Calculations on orthorhombic Ba2WO5 in Pnma (uniaxial ε_[001] = +3%, ε_⊥ = 0) with r²SCAN yield an energy relative to the unstrained structure of 6.303 meV/atom and an applied uniaxial stress (σ > 0 for tension) of 4.096 GPa. Calculations on TiMoS3Se in Cm (on the lattice of TiZrS3Se) with vdW-DF-cx+SOC yield a mean density of states in a window of roughly ±0.2 eV centred on E_F of 0.644 states/eV per atom, a maximum local spin moment of 1.208 μB and a magnitude of the largest atomic orbital magnetic moment of 0.044 μB. Calculations on trigonal NaSrRhF6 in P312 with HISS yield a B_0 of 59 GPa. When Ge3Si7 (alloy, Fd-3m) is measured, the highest zone-centre phonon is 499 cm⁻¹ (film, Raman). Calculations on Ge3Si7 in Imm2 (+1% uniaxial strain along [010]) with Tersoff (force field) (remark: without LO-TO splitting) yield a top zone-centre optical mode of 521 cm^-1. Calculations on LiTiRhGe in F-43m with GGA-PBEsol yield a static dielectric constant κ of 31.2. With r²SCAN, we obtain for tetragonal Al3N2Sb in I-4m2 (remark: without LO-TO splitting) a top zone-centre optical mode of 728 cm^-1. With r²SCAN, we obtain for trigonal CaAg2Se2 in P-3m1 a directional harmonic mean hole mass ⟨1/m_h*⟩⁻¹ of 0.631 m₀. Calculations on NaRhBr6 in R-3 with GGA-PBEsol yield a frequency of the lowest Γ-point optical mode (negative values denote imaginary frequencies) of 54.04 cm^-1.